At the DFT (PBEsol) level, TaNbN2 [Imm2] (-2% biaxial strain in the (100) plane) shows an average volume per atom of 10.4 Å³ per atom.
At the DFT (PBE) level, La2Ni12P7 [P-3] shows an E_form of -0.74 eV/atom.
When ZnS (P63mc) is measured, the band gap is 3.91 eV (2H, 2 K, gap at Gamma). At the DFT (PBEsol) level, wurtzite ZnS [P63mc] (started as wurtzite) shows a computed band gap of 2.16 eV.
At the PBE+D4 level, Hg2NBr [R3m, no. 160] (pressurized to 4 GPa) shows a computed band gap of 0.00 eV.
At the DFT (PBEsol) level, HfTiSi4 [Amm2] (+2.4% uniaxial strain along [100]) shows a D(E) averaged from about 0.2 eV below to about 0.2 eV above E_F of 0.243 states/eV per atom, an E(ε) − E(0) of 6.535 meV/atom and a uniaxial tensile stress (negative in compression) of 5.983 GPa.
According to DFT (PBE), MgLu2O4 [I4/mmm, no. 139] has an average volume per atom of 11.6 Å³ per atom.
As measured, unstrained CaH2 (Pnma) has a volume of 12.23 Å³/atom (293 K, diffraction). At the PBE+D3(BJ) level, cotunnite-type CaH2 (biaxial ε_∥ = -2.4%, (010) plane) shows an average volume per atom of 11.0 Å³ per atom.
At the PET-MAD-S 1.6+D3(BJ) (machine-learned potential) level, a sheet of BiInBr6 (+2.4% biaxial strain in its plane) (remark: without LO-TO splitting) shows a top zone-centre optical mode of 195 cm-1.